First-principles data

Crystal & Symmetry & Case & Method & Remark & Result & experiment \\
\hline
pseudowollastonite-type SrSiO₃ & - & - & r2SCAN & - & depth of the self-trapped hole's level 2.38 eV; hole self-trapping energy 0.903 eV & - \\
La₅In₂ & C2/c, No. 15 & (113̄) surface & r2SCAN & - & surface energy 0.8 J/m² & - \\
PbFCl-type NdOCl & - & - & r2SCAN+rVV10 & - & mean surface energy of the equilibrium shape 0.73 J/m²; share of the equilibrium shape on its main form of face 47 %; flatness of the equilibrium shape 2.444; elongation of the equilibrium shape 1; sphericity of the equilibrium shape 0.82; formation energy of a 5 nm particle -3.348 eV per atom & - \\
Nb4GaAlC2 & P-6m2 & - & r2SCAN & - & density 7.05 g/cm³; energy above competing phases 4 meV/atom; cohesive energy 6.51 eV/atom; states at Fermi level 0.42 per eV per atom & - \\
TiSnSb & Fddd & - & PBEsol & - & shear modulus 57 GPa; Young's modulus 143 GPa & - \\
GeIrTe & Pbca, No. 61 & - & r2SCAN & - & net magnetic moment 0.0 μB per atom & - \\
monoclinic SmNbO₄ & - & - & G₀W₀@r2SCAN & 4f levels left out & computed band gap by G0W0 5.74 eV & band gap 4.95 eV (monoclinic fergusonite, powder, UV-vis diffuse reflectance) \\
Nb₂Cr₄Si₅ & Ibam, No. 72 & no spin & r2SCAN & - & volume 13 Å³ per atom & - \\
Li₂AgIn & F4̄3m, No. 216 & - & r2SCAN & - & density 5.61 g/cm³; energy above competing phases -5 meV/atom; cohesive energy 2.42 eV/atom; states at Fermi level 0.31 per eV per atom & - \\
AgIn₂SbTe₂ & Cm, No. 8 & - & HSE06 & - & volume 35 Å³ per atom & - \\
La₂Y₃Ru₂ & C2/m, No. 12 & - & r2SCAN & - & net magnetic moment 0.0 μB per atom & - \\
Ba₅Bi₃O & I4/mcm, No. 140 & (100) surface & r2SCAN & - & adsorption energy of whole CH4 in r2SCAN -0.16 eV & - \\
zinc-blende InN & - & - & HSE06 & - & formation energy 0.1 eV per atom & InN (P63mc): formation enthalpy -0.104 eV/atom (298 K) \\
RbLaW₂O₈ & C2/m, No. 12 & - & DD-r2SCANH with spin-orbit coupling & - & excess of the least direct gap over the band gap by DD-r2SCANH 0.03 eV & - \\
Gd3CoAl3Si2 & P-62m & - & r2SCAN & - & formation energy -0.7 eV per atom & - \\
LaAsTe & Pnma, No. 62 & - & r2SCAN & - & formation energy -1.5 eV per atom & - \\
Pd5GaAs & P4/mmm & (100) surface & r2SCAN & - & surface energy 1.3 J/m² & - \\
Zn₇Sb₂O₁₂ & C2/c, No. 15 & point defect V_O (q = 0), O-rich & r2SCAN & - & formation energy 3.5 eV & - \\
Nd₂Fe₄Co₁₃ & R3m, No. 160 & (101̄1) surface & r2SCAN & - & surface energy 1.8 J/m² & - \\
Sr₂Ti₃O₈ & C2/m, No. 12 & temperature: 700, phases: crystal & r2SCAN & - & volume of the crystal at 700 K, by ab initio dynamics 13.74 Å³ per atom & - \\
GdDyC₄ & Cmmm, No. 65 & - & r2SCAN & 74% if the elements aren't told apart & share of the equilibrium shape on its main form of face 37 % & - \\
Fe₆GaB₂ & Immm, No. 71 & point defect Niᵢ & r2SCAN & - & volume that one added Ni atom takes up 16.2 Å³; change of the cell's net moment with one Ni atom added 1.24 μB & - \\
ZrTe₅ & Cmcm, No. 63 & (010) surface & r2SCAN+D4 & - & work function 4.4 eV & - \\
Y2RhGa8 & P4/mmm & - & RPBE & −0.18 eV on another face & adsorption energy of N by RPBE 0.03 eV & - \\
Pb₇In₁₆HfO₄₀ & Fmm2, No. 42 & - & r2SCAN & - & computed band gap 1.0 eV & - \\
Ca₂BeN₂ & C2/m, No. 12 & - & r2SCAN & - & density 2.69 g/cm³; energy above competing phases 45 meV/atom; cohesive energy 4.62 eV/atom & - \\
BaY2S4 & Pnma & - & r2SCAN & - & shear modulus 35 GPa; Young's modulus 88 GPa & - \\
Ag₂CdSiO₄ & I4̄, No. 82 & - & HSE06 & - & complexity factor of the electrons in HSE06 1; electron mass in HSE06, in the lightest direction 0.34 mₑ; electron mass in HSE06, in the heaviest direction 0.37 mₑ; assured complexity factor of the electrons in HSE06 1; assured density-of-states mass of the electrons in HSE06 0.35 mₑ & - \\
SrIn₂O₄ & Pnma, No. 62 & - & r2SCAN & - & formation energy -2.2 eV per atom & - \\
U(C₂O₄)₂·2H₂O & C2/c, No. 15 & - & r2SCAN+rVV10 & - & density 3.71 g/cm³; energy above competing phases 60 meV/atom; cohesive energy 5.46 eV/atom & - \\
Fe13Co2 & C2/m & - & r2SCAN & - & largest atomic moment 2.86 μB; magnetisation 2.54 T; size of the spin polarisation at Fermi level 63 %; lead of parallel spins over the best other order 106 meV per magnetic atom & - \\
CePd₂Sn₃ & Pbcm, No. 57 & (201) surface & r2SCAN & - & work function 4.0 eV & - \\